According to the RPA on formation and cohesion (on PBEsol's orbitals), orthorhombic As2Sr2Zn (Ibam, orthorhombic) has a RPA cohesive energy of 3.02 eV atom⁻¹.
According to r2SCAN+U fit to orders, orthorhombic Cl2Cr2O (Fddd, orthorhombic) has a spin-wave bandwidth from exchange constants fitted to magnetic orderings of 36 meV, a Curie-Weiss temperature from energy mapping of -123 K, a spin-wave speed c from a spin model fitted to the energies of magnetic orderings of 9.3 km/s and a mean-field Néel temperature T_N from energy mapping of 221 K.
According to DFT (PBE), tetragonal AuLiO2 (I4122, tetragonal) has an E_f of -0.92 eV atom⁻¹.
At the r2SCAN meta-GGA level, tetragonal CeSi (cerium monosilicide) (P4/mmm, tetragonal) shows a volume per atom of 22.9 Å³ per atom. In experiments on CeSi (Pnma), the volume is 24.42 Å³/atom (diffraction).
At the DFT (PBE) level, monoclinic AgGaSSe (P21/c, monoclinic) shows a calculated band-gap energy of 0.00 eV. As measured, AgGaSSe (alloy, I-42d) has a band gap of 2.33 eV (nanostructure, UV-vis absorption edge extrapolation).
According to DFT (PBE), tetragonal Al6Li5Ni5Ti4 (I-4m2, tetragonal) has an E_f of -0.45 eV atom⁻¹.
At the r2SCAN meta-GGA level, RbK2Mo3As3 (P21/m) shows a bulk modulus of 24 GPa.
According to DFT (PBE), tetragonal MoSi2V5 (P42/nnm, tetragonal) has a theoretical density of 6.36 g/cm³, a decomposition energy ΔEd (compound minus competing phases) of -4 meV/atom, an energy of cohesion of 5.77 eV atom⁻¹ and a density of states at the Fermi energy of 1.30 per eV per atom.
According to DFT (PBE), tetragonal NiPd3 (I4/mmm, tetragonal) has an E_f of 0.02 eV atom⁻¹.
According to r2SCAN meta-GGA, cubic CrMn (Pm-3m, cubic) has an E_f of 0.02 eV atom⁻¹.
At the DFT (PBE) level, rhombohedral Al6La2Pd9Sc2 (R-3m, rhombohedral) shows an E_f of -0.83 eV atom⁻¹.
According to r2SCAN+rVV10, monoclinic O7TiV2 (P21/m, monoclinic) has a bulk modulus of 41 GPa.
At the r2SCAN meta-GGA level, orthorhombic BiK2NbO6 (Amm2, orthorhombic) shows a magnetization M of 0.00 μB/atom.
At the r2SCAN+rVV10 level, monoclinic BaTeO3 (barium tellurite) (P21/m, monoclinic) shows a bulk modulus of 53 GPa.
According to HSEsol, MgBeSiC2 (P3m1) has a calculated band-gap energy of 2.15 eV.
At the r2SCAN meta-GGA level, hexagonal LaNi3Si2 (P6/mmm, hexagonal) shows a calculated band-gap energy of 0.00 eV.
At the DFT (PBE) level, ThPt3 (Pm-3m) shows an E_f of -1.07 eV atom⁻¹.
According to HSE06+D3, cubic S4Tl2Zn (Fd-3m, cubic) has a magnetization M of 0.00 μB/atom.
At the r2SCAN meta-GGA level, tetragonal GaPt3 (I-4, tetragonal) shows an E_f of -0.33 eV atom⁻¹. Measurements on GaPt3 (Pm-3m) find a formation enthalpy of -165 kJ/mol, or -0.428 eV/atom (powder, direct synthesis calorimetry at 1373 K).
According to DFT (PBE), ZrSb (Fm-3m) has an E_f of -0.56 eV atom⁻¹.
At the r2SCAN meta-GGA level, orthorhombic Cu4Ge4Lu3 (Immm, orthorhombic) shows a theoretical density of 9.69 g/cm³, a decomposition energy ΔEd (compound minus competing phases) of -40 meV/atom, an energy of cohesion of 4.64 eV atom⁻¹ and a density of states at the Fermi energy of 0.18 per eV per atom.
At the HSE06 hybrid DFT level, monoclinic CuLaSSe (P21/c, monoclinic) shows a calculated smallest direct gap of 1.64 eV.
At the DFT (PBE) level, tetragonal GeMgMn (P4/nmm, tetragonal) shows a magnetization M of 0.00 μB/atom.
According to r2SCAN meta-GGA, tetragonal FeLiPt2 (P4/mmm, tetragonal) has a theoretical density of 13.98 g/cm³, a decomposition energy ΔEd (compound minus competing phases) of -5 meV/atom, an energy of cohesion of 4.90 eV atom⁻¹ and a density of states at the Fermi energy of 0.31 per eV per atom.
At the DFT-LDA level, Cu2Sb-type MnAlGe (P4/nmm) shows a volume per atom of 14.0 Å³ per atom. As measured, it has a volume of 15.15 Å³/atom (diffraction).
At the r2SCAN meta-GGA level, monoclinic As4Mn3Ni5 (Pm, monoclinic) shows a largest site-resolved magnetic moment of 3.79 μB, a magnetization of 0.00 T, a spin polarization ratio at the Fermi energy (absolute value) of 0.0 % and an energetic preference for ferromagnetism over the lowest-lying alternative ordering of -12 meV per magnetic atom.
According to HSE06 hybrid DFT, triclinic B2BiF3O3 (P1, triclinic) has a calculated band-gap energy of 6.87 eV.
At the r2SCAN meta-GGA level, monoclinic Ag5Fe3Ga2S10 (Pm, monoclinic) shows an E_f of -0.49 eV atom⁻¹.
According to r2SCAN meta-GGA, tetragonal GeMn6Pt (I422, tetragonal) has a calculated band-gap energy of 0.00 eV.
According to HSEsol, vacancy-ordered double perovskite cesium hexaiodohafnate has a calculated smallest direct gap of 3.02 eV, a theoretical density of 5.15 g/cm³ and a decomposition energy ΔEd (compound minus competing phases) of -69 meV/atom.
According to r2SCAN meta-GGA, ScIr3Al2 (P-3m1) has a magnetization M of 0.00 μB/atom.
At the r2SCAN meta-GGA level, orthorhombic ordered P2Se0.5S2.5 (C2221, orthorhombic) shows a magnetization M of 0.00 μB/atom.